First-principles data

We ran GGA-PBEsol on hafnium silicate in No. 216 and found that its atomic volume is 23 A^3/atom. As measured, HfSiO4 (I41/amd) has a volume of 10.73 Å³/atom (diffraction).